crystal  symmetry  case  method  remark  formation energy [eV/atom]  lab value
ordered CdS0.5Te0.5  P3m1  -  DFT-PBE  doubtful: it includes the strain energy of another functional's geometry  -0.48  -
vanadium boride (V3B4)  Immm  -  DFT-PBEsol  -  -0.86  formation enthalpy -486.6 kJ/mol (298 K)
MgCdInGa3O8  R3m  -  SevenNet-l3i5 (machine-learned potential)  -  -1.80  -
NaAgPdH4  I-4m2  -  DFT-PBE  -  -0.02  -
titanium sulfide (TiS2)  P-3m1  -  PET-OMat-S (machine-learned potential)  doubtful: it includes the strain energy of another functional's geometry  -1.26  formation enthalpy -426.9 kJ/mol (powder, combustion calorimetry)
Sn2SiGeO8  Immm  -  DFT (LDA)  doubtful: it includes the strain energy of another functional's geometry  -2.09  -
Cd3SeTe2  Imm2  -  PET-MAD-S 1.6 (machine-learned potential)  -  -0.64  -
zirconium vanadium phosphide (ZrVP)  Pnma  -  DFT-PBEsol  -  -1.21  -
titanium silicide (TiSi)  Cmmm  -  DFT-PBE  doubtful: it includes the strain energy of another functional's geometry  -0.52  TiSi (Pnma): formation enthalpy -39.2 kcal/mol (298 K)
Ga3PAsSb  Imm2  -  DFT-PBEsol  -  -0.23  -
Ga4AlB3N4As4  P3m1  -  WC  doubtful: it includes the strain energy of another functional's geometry  -0.32  -
Na2TaNbO6  R3  -  DFT-PBE  doubtful: it includes the strain energy of another functional's geometry  -2.62  -
BaCaMg2Zn2 intermetallic  Amm2  -  SCAN  doubtful: it includes the strain energy of another functional's geometry  -0.13  -
Sn2SiGe3  P3m1  -  DFT-r2SCAN  -  0.08  -
Pt2SSeTe2  P3m1  free-standing 2D crystal, 1-layer  DFT-PBEsol  doubtful: it includes the strain energy of another functional's geometry  -0.25  -
TiGeSi  C2/c  -  MACE-MPA-0 (machine-learned potential)  -  -0.46  -
Ta2Se3S2  C2/m  -  vdW-DF-cx  -  -0.83  -
B4P3N  Pm-3m  -  MACE-MPA-0 (machine-learned potential)  -  0.86  -
Al5In3P4As4  P1  -  PET-OMAD-S+D3(BJ) (machine-learned potential)  -  -0.31  -
ordered Mg0.2Zn0.8O  Cm  -  PBE+D3(BJ)  doubtful: it includes the strain energy of another functional's geometry  -1.67  -
Ti3F6Br4Cl2  C2/m  -  PET-MAD-S 1.6+D3(BJ) (machine-learned potential)  -  -2.62  -
Sr2RuNbO6  I4/m  -  DFT-PBEsol  -  -2.52  -
ScIn2GaAl2N6  Cm  -  rSCAN  doubtful: it includes the strain energy of another functional's geometry  -0.93  -
Hf3ZrSi4S4  I4mm  -  DFT-PBE  -  -1.16  -
Ca4CTeI2  C2/m  -  DFT-PBEsol  doubtful: it includes the strain energy of another functional's geometry  -1.17  -
ordered Sn0.5Ge0.5O2  Immm  -  r2SCAN+rVV10  -  -1.88  -
Zr6FeTeS  P-6  -  DFT (LDA)  -  -0.78  -
ordered Cs0.25K0.75Cl  R-3m  -  PET-OMat-S (machine-learned potential)  -  -2.10  -
La2Ni8AlGa intermetallic  P-6m2  -  PET-OMat-S (machine-learned potential)  -  -0.42  -
zirconium cobalt indium antimonide (Zr6CoInSb)  P-62m  -  MACE-MPA-0 (machine-learned potential)  -  -0.43  -
WMo3S8  Pm  -  MACE-MPA-0 (machine-learned potential)  doubtful: it includes the strain energy of another functional's geometry  -0.66  -
ordered InBr0.75Cl0.25  Cm  -  DFT-PBE  -  -0.78  -